How well do first-principles methods describe monoclinic wolframite ScNbO4?

Band gap: calculated: DFT-PBEsol 3.53 eV; DFT-PBE 3.55 eV; mBJ 4.18 eV; GW (G0W0 from PBEsol) 5.27 eV; an optimally tuned hybrid with spin-orbit coupling 5.56 eV; PBE+D2 3.58 eV; HSEsol 5.01 eV; DFT-r2SCAN 3.99 eV; MS-B86bl 3.81 eV; DFT-HSE06 5.14 eV; DFT (LDA) 3.51 eV; HLE17 3.58 eV; GW (G0W0 from PBE) 5.19 eV; GW (G0W0 from r2SCAN) 5.27 eV | experiment: 4.8 eV (monoclinic wolframite-type, powder, UV-vis diffuse reflectance)